DFT results

Q: What does HSE06 give for the (110) orthorhombic In3P2Sb surface [Cmc21] (t_film = 12.7 Å)?
A: The ionization potential is 5.40 eV.

Task: estimate the PBEsol result for the (110) orthorhombic TaLaO4 surface [Cmc21] (t_film = 3.8 Å).
Answer: ionization potential 6.01 eV

Q: What does PBEsol give for the (010) monoclinic ZnSnO2 surface [Pm] (t_film = 11.9 Å)?
A: The ionization potential is 4.31 eV.

Task: estimate the mBEEF result for the (001) surface of monoclinic CsSnCl3 [P21/c] (23.0 Å film).
Answer: ionization potential 6.22 eV
Measurements on CsSnCl3 (Pm-3m) find an ionisation energy of 6.44 eV (film, UPS aligned with DFT DOS).

Q: What does r2SCAN+D3(BJ) give for a nanosheet of orthorhombic ordered ScOCl0.5Br0.5 [Pmm2] (1-layer) (remark: doubtful)?
A: The ionization potential is 7.73 eV.

Q: What does r2SCAN+rVV10 give for the (11-20) rhombohedral CoCuS2 surface [R-3m] (t_film = 14.9 Å)?
A: The ionization potential is 5.61 eV.

Task: estimate the r2SCAN result for the (100) tetragonal ordered Cd0.2Zn0.8Se0.8Te0.2 surface [I-4m2] (t_film = 6.2 Å).
Answer: ionization potential 5.53 eV

Task: estimate the rMS-RPBEl result for the (10-11) trigonal Hf2CN4 surface [P-3m1] (t_film = 8.5 Å).
Answer: ionization potential 5.41 eV

Q: What does r2SCAN give for the (001) surface of CdO [Fm-3m] (7.1 Å film)?
A: The ionization potential is 5.00 eV.

Q: What does N12 give for the (010) orthorhombic OsTe2 surface [Pnnm] (t_film = 16.0 Å)?
A: The ionization potential is 4.40 eV.

Q: What does LDA give for the (100) surface of CsK2AsO4 [I-42m] (15.9 Å film)?
A: The ionization potential is 5.06 eV.

Task: estimate the N12 result for the (100) orthorhombic Zn3HgBeTe5 surface [Imm2] (t_film = 6.4 Å).
Answer: ionization potential 4.71 eV

Q: What does HSE06 give for the (100) tetragonal Ag3AsS4 surface [I-42m] (t_film = 14.1 Å)?
A: The ionization potential is 6.61 eV.

Task: estimate the PBEsol result for the (10-10) trigonal Zn2MgO3 surface [P-3m1] (t_film = 5.2 Å).
Answer: ionization potential 4.98 eV

Q: What does PBEsol give for the (110) monoclinic Na5H4F surface [C2/m] (t_film = 9.5 Å)?
A: The ionization potential is 4.09 eV.

Q: What does SOGGA give for a substitutional N impurity at the O site (NO) (1-fold site) in a sheet of CuSO4 (1 of 16 replaced) (remark: not the ground state; doubtful)?
A: The ionization potential is 7.27 eV.

Task: estimate the r2SCAN result for the (100) orthorhombic ordered GaP0.2As0.8 surface [Imm2] (t_film = 7.9 Å).
Answer: ionization potential 5.28 eV

Q: What does HSE06+D3(BJ) give for a nanosheet of α-ZrNCl [Pmmn] (3-layer-thick film)?
A: The ionization potential is 7.19 eV.

Q: What does rVV10 give for a nanosheet of monoclinic Al2S2Se [C2/m] (4-layer-thick film)?
A: The ionization potential is 5.98 eV.

Task: estimate the rVV10 result for a nanosheet of monoclinic Bi2Sb2Ga2Te9 [C2/m] (1-layer).
Answer: ionization potential 5.08 eV

Task: estimate the HSE06 result for the (11-20) rhombohedral ordered Mg0.4Cd0.6S0.8Te0.2 surface [R3m] (t_film = 4.2 Å).
Answer: ionization potential 6.56 eV

Task: estimate the r2SCAN result for the (010) monoclinic Co3CsO6 surface [C2/m] (t_film = 8.4 Å).
Answer: ionization potential 5.61 eV

Task: estimate the SOGGA result for the (010) monoclinic ordered In0.4Al0.6P0.6As0.4 surface [Cm] (t_film = 6.1 Å).
Answer: ionization potential 5.35 eV

Task: estimate the LDA result for the (100) tetragonal UAs2 surface [P4/nmm] (t_film = 3.9 Å).
Answer: ionization potential 5.52 eV

Q: What does r2SCAN give for the (001) tetragonal SrH4N2 surface [I41/amd] (t_film = 13.6 Å)?
A: The ionization potential is 4.03 eV.

Task: estimate the PBEsol+D3(BJ) result for the (010) surface of CsGaCl3 [P-1] (13.3 Å film).
Answer: ionization potential 5.90 eV

Q: What does optB86b-vdW give for the (100) orthorhombic Al2GaAs3 surface [Pmn21] (t_film = 4.0 Å)?
A: The ionization potential is 5.63 eV.

Q: What does HISS give for the (100) tetragonal VAg2KO4 surface [I-42m] (t_film = 14.5 Å)?
A: The ionization potential is 6.67 eV.

Q: What does r2SCAN give for the (11-20) rhombohedral ordered Mg0.25Cd0.75S0.5Se0.5 surface [R3m] (t_film = 6.3 Å)?
A: The ionization potential is 6.04 eV.

Task: estimate the r2SCAN result for the (001) orthorhombic BiPdCuSe3 surface [P212121] (t_film = 20.0 Å).
Answer: ionization potential 5.20 eV

Q: What does HSE06 give for the (110) surface of Fr2NiCl6 [Fm-3m] (3.6 Å film)?
A: The ionization potential is 7.32 eV.

Task: estimate the HSE06 result for the (110) monoclinic Hf3Ba2O8 surface [C2/m] (t_film = 17.1 Å).
Answer: ionization potential 5.84 eV